Within PBE+D3(BJ), HfPtS<sub>4</sub> (#10) (+0.75% biaxial strain in the (100) plane) (remark: without LO-TO splitting) is found to have a maximum zone-center phonon frequency (no LO-TO splitting) of 344 cm^-1.

Within GGA-PBE, Sr<sub>2</sub>HfPbO<sub>6</sub> (#225) (remark: without LO-TO splitting) is found to have a maximum zone-center phonon frequency (no LO-TO splitting) of 774 cm^-1.

Within GGA-PBE, Cd2HfSnO6 (R3) (remark: without LO-TO splitting) is found to have a maximum zone-center phonon frequency (no LO-TO splitting) of 700 cm^-1.

CoAgAl<sub>2</sub> (#123) was studied in PET-OMat-S (machine-learned potential) (remark: without LO-TO splitting), where its maximum zone-center phonon frequency (no LO-TO splitting) equals 351 cm^-1.

ordered Ga<sub>0.5</sub>Al<sub>0.5</sub>As<sub>0.5</sub>Sb<sub>0.5</sub> (#160) (+1.5% shear strain between [1-100] and [11-20]) was studied in GGA-PBEsol (remark: without LO-TO splitting), where its maximum zone-center phonon frequency (no LO-TO splitting) equals 325 cm^-1.

wurtzite CdSe (P63mc) was studied in r²SCAN (remark: without LO-TO splitting), where its maximum zone-center phonon frequency (no LO-TO splitting) equals 185 cm^-1.

ordered IrNiSi<sub>0.5</sub>Ge<sub>1.5</sub> (#6) was studied in PET-OMat-S (machine-learned potential) (remark: without LO-TO splitting), where its maximum zone-center phonon frequency (no LO-TO splitting) equals 357 cm^-1.

Within PET-MAD-S 1.6 (machine-learned potential), B<sub>2</sub>NP (#156) (+2% biaxial strain in the (11-20) plane) (remark: without LO-TO splitting) is found to have a maximum zone-center phonon frequency (no LO-TO splitting) of 959 cm^-1.

Within PBE+D3(BJ), mercury monobromide (HgBr) (#141) (remark: without LO-TO splitting) is found to have a maximum zone-center phonon frequency (no LO-TO splitting) of 126 cm^-1. In experiments on HgBr (I4/mmm), the highest zone-centre phonon is 220 cm⁻¹ (Raman and infrared spectroscopy).

Within rigid-ion Morse (force field), ordered MgGe<sub>0.5</sub>Si<sub>0.5</sub>O<sub>3</sub> (#146) (remark: without LO-TO splitting) is found to have a maximum zone-center phonon frequency (no LO-TO splitting) of 892 cm^-1.

Within EAM (force field), B2 WMo (Pm-3m) (+1.5% biaxial strain in the (001) plane) (remark: without LO-TO splitting) is found to have a maximum zone-center phonon frequency (no LO-TO splitting) of 190 cm^-1.

Within GGA-PBE, copper aluminium ditelluride (CuAlTe<sub>2</sub>) (#156) (-3% biaxial strain in the (0001) plane) (remark: without LO-TO splitting) is found to have a maximum zone-center phonon frequency (no LO-TO splitting) of 351 cm^-1.